[PBE+D3(BJ)] SnGeGaSb3Se8 [Pm]: volume = 24.1 Å³/atom
[MACE-MPA-0 (machine-learned potential)] RuCo₃NiSi₁₀ [Cm], pressurized to 12 GPa: volume = 12.7 Å³/atom
[PBE] α-ZrSi [Pnma]: volume = 17.8 Å³/atom [expt.: volume = 17.41 Å³/atom (diffraction)]
[r2SCAN] AlNbO₄ [Pbcn], +1.2% equibiaxial strain in (001): volume = 10.2 Å³/atom
[optB88-vdW] ZrTiN2 [P4/mmm]: volume = 11.0 Å³/atom
[PBE] fcc Au: volume = 18.0 Å³/atom [expt.: volume = 16.88 Å³/atom (293 K, diffraction)]
[PBE] CsCl-type TlBr [Pm3̄m]: volume = 33.1 Å³/atom [expt.: volume = 31.52 Å³/atom (diffraction)]
[PBEsol] W₃MoGeSi₇ [Cm]: volume = 13.6 Å³/atom
[CHGNet 0.3.0 (machine-learned potential)] Mg3CdO4 [Pm-3m], at 1.5 GPa: volume = 10.9 Å³/atom
[PBEsol] Y₃ScO₆ [P3m1]: volume = 12.7 Å³/atom
[PET-OMat-S (machine-learned potential)] HfGe₂TiO₈ [C2/m]: volume = 10.7 Å³/atom
[PBEsol] AlInGa₂Sb₄ [P222]: volume = 23.9 Å³/atom
[SevenNet-l3i5 (machine-learned potential)] Ca₅OTe₄ [I4/mmm]: volume = 29.8 Å³/atom
[PET-OMat-S (machine-learned potential)] Na₃ZnYSe₄ [P4̄3m]: volume = 28.5 Å³/atom
[PET-OMAD-S (machine-learned potential)] Cu₄AlGa₃O₈ [P3̄m1], -1.2% equibiaxial strain in (0001): volume = 10.5 Å³/atom
[PET-OMat-S (machine-learned potential)] ZrW2MoN4 [P3m1]: volume = 10.6 Å³/atom